Sc3GaN4 (Pm), on the lattice of In3GaN4 | DFT-HSE06 | theoretical energy gap 3.51 eV
cubic ordered AlP₀.₂₅As₀.₇₅ (P-43m), uniaxial strain ε = -1% along [001] | DFT-r2SCAN | theoretical energy gap 1.64 eV
NaBiTe2 (R-3m) | DFT-r2SCAN | theoretical energy gap 1.41 eV
monoclinic Mn₂Cd₄Se₃Te₃ (Pm), -3.6% isotropic strain within the (001) plane | DFT-HSE06 | theoretical energy gap 1.17 eV
MoGeSi (I4mm), +1.5% uniaxial strain along [110] | DFT-PBEsol | theoretical energy gap 0.00 eV
hexagonal columbium carbide (P-6m2), in the unit cell of NbN | rSCAN | theoretical energy gap 0.00 eV; vs experimental value: unstrained NbC (Fm-3m): band gap = 0 eV (a metal, no gap)
rhombohedral titanium(III) oxyfluoride (R-3m) | SCAN | theoretical energy gap 0.00 eV
orthorhombic Ni₃Pt₃CoPd (Pmm2) | PW91 | theoretical energy gap 0.00 eV
Sc5In2N7 (R-3m), +2.25% biaxial strain in the (0001) plane, other dimensions held | DFT-PBE | theoretical energy gap 0.85 eV
Pb2HfSnO6 (Pmm2), +1.2% biaxial strain in the (001) plane | DFT-PBEsol | theoretical energy gap 2.33 eV
BaPbSn2O6 (P4/mmm) | B3LYP | theoretical energy gap 3.21 eV
rhombohedral ordered AlAs₀.₅Sb₀.₅ (R3m), applied [0001]–[1-100] shear of +1.2% | HSE06@PBE | theoretical energy gap 1.07 eV